DFT results

Within DFT (r2SCAN), As3N5 [Imm2] (-1.2% biaxial strain parallel to (100)) is found to have a theoretical energy gap of 1.62 eV.

Zn4SSe2Te [I-4] (+2.25% uniaxial strain along [100], other dimensions held) was studied in DFT-PBE, where its theoretical energy gap equals 1.05 eV.

MgIn2SiO6 [P-6m2] was studied in GW (G₀W₀@PBE), where its theoretical energy gap equals 1.26 eV.

Within rVV10, AlBP2 [P3m1] is found to have a theoretical energy gap of 0.00 eV.

Within DFT (LDA), Mo6Cu7 [R-3m] (+1% biaxial strain parallel to (0001)) is found to have a theoretical energy gap of 0.00 eV.

Within HSE06@PBE, α-gallium oxide is found to have a theoretical energy gap of 3.97 eV. As measured, it has a band gap of 5.1 eV (α, corundum).

Within PBE+D3(BJ), ordered In0.5Ga1.5O3 [Cm] is found to have a theoretical energy gap of 1.53 eV. Measurements on In0.5Ga1.5O3 (alloy) find a band gap of 4.55 eV (film).

iron selenide [P4/nmm] was studied in revTPSS (remark: doubtful), where its theoretical energy gap equals 0.00 eV.

Within HSEsol, HfTi2VO8 [Pm] is found to have a theoretical energy gap of 2.71 eV.

W2CSi [R-3m] (external pressure of 1.5 GPa) was studied in DFT (r2SCAN), where its theoretical energy gap equals 0.00 eV.

Within DFT-PBEsol, ordered In1.5Al0.5O3 [R3] (-3.6% biaxial strain parallel to (0001)) is found to have a theoretical energy gap of 1.94 eV.

In2GeSiO7 [Cm] (+3% biaxial strain parallel to (001)) was studied in GW (G₀W₀@PBE), where its theoretical energy gap equals 3.99 eV.

Within rVV10, ordered W0.75Mo0.25Se2 [P-6m2] is found to have a theoretical energy gap of 0.85 eV.

pyrochlore silver tantalate [Fd-3m] (-1.2% biaxial strain parallel to (110)) was studied in hybrid DFT (HSE06), where its theoretical energy gap equals 2.48 eV.

Within rSCAN, CrTiNbN3 [P3m1] is found to have a theoretical energy gap of 0.00 eV.

Within vdW-DF-C09, ordered Mg0.1Cd0.1Zn0.8O [P3m1] is found to have a theoretical energy gap of 0.32 eV.

Ge2SbGaTe5 [P3m1] (+2% biaxial strain parallel to (0001)) was studied in vdW-DF-C09, where its theoretical energy gap equals 0.00 eV.

Al2SeS [P-6m2] was studied in hybrid DFT (HSE06), where its theoretical energy gap equals 1.92 eV.

Within GW (G₀W₀@PBE), O3-NaCoO2 [R-3m] (at 20 GPa) is found to have a theoretical energy gap of 2.16 eV.

Zr3GeO8 [Immm] (-2% uniaxial deformation along [010]) was studied in WC, where its theoretical energy gap equals 2.00 eV.

Within HSEsol, AuCu7O4 [P2/m] is found to have a theoretical energy gap of 1.77 eV.

Within HSE06@PBE, selenium [P3121] ((0001)-plane biaxial strain: +2.4%, cell clamped out of plane) is found to have a theoretical energy gap of 1.17 eV. As measured, unstrained Se (hexagonal selenium, P3121) has a band gap of 1.8 eV (quoted experimental value).

ZrSnS4 [Pc] was studied in hybrid DFT (HSE06), where its theoretical energy gap equals 0.89 eV.

Within HSE06+D3(BJ)-ATM, ordered YGaAl0.5In0.5N3 [P1] (71% unlike-species pairs, P1 ordering) is found to have a theoretical energy gap of 3.24 eV.

Within DFT (r2SCAN), YSc3AlN5 [Imm2] (-1.2% biaxial strain parallel to (010)) is found to have a theoretical energy gap of 0.63 eV.

Within DFT-PBE, Ni4In7Sb [R3m] (cell parameters taken from Au4In7Sb) is found to have a theoretical energy gap of 0.00 eV.

cubic lanthanum aluminate [Pm-3m] was studied in HSE06@PBE, where its theoretical energy gap equals 5.18 eV. Experiment gives LaAlO3 (perovskite, R-3c) a band gap of 5.6 eV.

Within HSE06@PBE, Cd2ZnTe3 [Cm] (under uniaxial strain of +1% in the [001] direction, other dimensions fixed) is found to have a theoretical energy gap of 1.26 eV.

LaH2F [P6/mmm] (+0.8% uniaxial strain along [11-20]) was studied in HSE06@PBE, where its theoretical energy gap equals 3.19 eV.

ThPd2Si2 [I4/mmm] ((001)-plane biaxial strain: +2.4%, cell clamped out of plane) was studied in DFT-PBEsol, where its theoretical energy gap equals 0.00 eV.

cubic lanthanum oxide [Ia-3] was studied in DFT (LDA), where its theoretical energy gap equals 3.41 eV. As measured, La2O3 (C-form, Ia-3) has an optical gap of 5.6 eV (film, onset of strong absorption, UV absorption edge).

Within DFT (r2SCAN), ordered ZnS0.2Se0.6Te0.2 [Imm2] (+1.6% biaxial strain parallel to (001)) is found to have a theoretical energy gap of 1.49 eV.